Computed values

GGA-PBEsol predicts that Al_Ta in wolframite-type GaTaO4 (site fraction 1/4) has a substitution energy of 5.02 eV.
SCAN gives Ga2AlNAs2 in P3m1 (remark: doubtful: it includes the strain energy of another functional's geometry) a formation energy of -0.25 eV/atom.
HSEsol predicts that an ultrathin sheet of ZrF4 has a calculated widest gap near the Fermi level of 7.905 eV and a calculated gap between filled and empty levels of 7.905 eV.
r²SCAN gives RuPtNi2 in P4/mmm a lattice constant a of 2.647 Å, a lattice constant c of 7.127 Å, a density of 13.75 g/cm³, a mean distance to the nearest neighbour of 2.561 Å and a shortest distance between two atoms of 2.538 Å.
LDA gives neutral O_i in Ti5TaC5 in P-1 (33 atoms per supercell, pure elements as reference) (remark: doubtful: it includes the strain energy of another functional's geometry) a formation energy of -6.38 eV.
As measured, VO2 (P42/mnm) has a volume of 9.77 Å³/atom (diffraction). r²SCAN predicts that rutile VO2 has a volume of 9.8 Å³/atom.
HSE predicts that the (111) surface of Ti6In2N in Fm-3m (t_film = 14.3 Å) (remark: doubtful: it includes the strain energy of another functional's geometry) has a surface energy of 1.76 J/m2.
r2SCAN+rVV10 predicts that neutral Vac_Ge in SrNiGe2 in R-3m (supercell of 32 atoms) has a density of states within about 0.4 eV of the Fermi level of 0.361 states/eV per atom.